{"formula": "KHCl2", "sg": "R-3m", "xc": "HISS", "calculated energy gap [eV]": 7.18}
{"formula": "LiBaYICl5", "sg": "P1", "case": "in the unit cell of LiBaBiICl5", "xc": "PBEsol", "calculated energy gap [eV]": 3.97}
{"formula": "Cd3HgS2Se2", "sg": "R3m", "case": "(11-20) biaxial strain, ε = +0.8%", "xc": "LDA", "remark": "doubtful: the gap is so narrow that the bands may be crossed or inverted", "calculated energy gap [eV]": 0.09}
{"formula": "HfSnS3Se", "sg": "Cm", "xc": "HSE06+D3(BJ)", "calculated energy gap [eV]": 0.59}
{"formula": "kyanite (Al2SiO5)", "case": "(001) biaxial strain, ε = +2%", "xc": "HSE06", "remark": "doubtful: a label or description may not fit the structure that was computed", "calculated energy gap [eV]": 7.44, "experimental value": "unstrained Al2SiO5 (kyanite, P-1): band gap 9.4 eV (300 K, normal-incidence specular reflectance)"}
{"formula": "NaSbS2", "sg": "C2/m", "case": "(001) biaxial strain, ε = -1.5%", "xc": "HSE06@PBE", "calculated energy gap [eV]": 0.76, "experimental value": "unstrained NaSbS2 (monoclinic, C2/c): band gap 1.73 eV (powder, 300 K, UV-Vis diffuse reflectance)"}
{"formula": "monoclinic NiWO4", "xc": "B1WC", "calculated energy gap [eV]": 2.93, "experimental value": "band gap 2.97 eV (wolframite)"}
{"formula": "BaCaRu2O6", "sg": "Pmn2_1", "case": "P = 7.5 GPa", "xc": "MGGAC", "calculated energy gap [eV]": 0.00}
{"formula": "AuCl3", "sg": "P2_1/c", "case": "P = 8 GPa", "xc": "PBE0@PBE", "calculated energy gap [eV]": 2.87}
{"formula": "Mo4AuGeC2", "sg": "P-6m2", "case": "uniaxially strained by -1.6% along [11-20]", "xc": "HISS", "calculated energy gap [eV]": 0.00}
{"formula": "MgSn2HgTe4", "sg": "P2/m", "xc": "PBEsol", "calculated energy gap [eV]": 0.00}
{"formula": "Ba5Sb2OTe", "sg": "P4/mmm", "xc": "HSE06", "calculated energy gap [eV]": 1.11}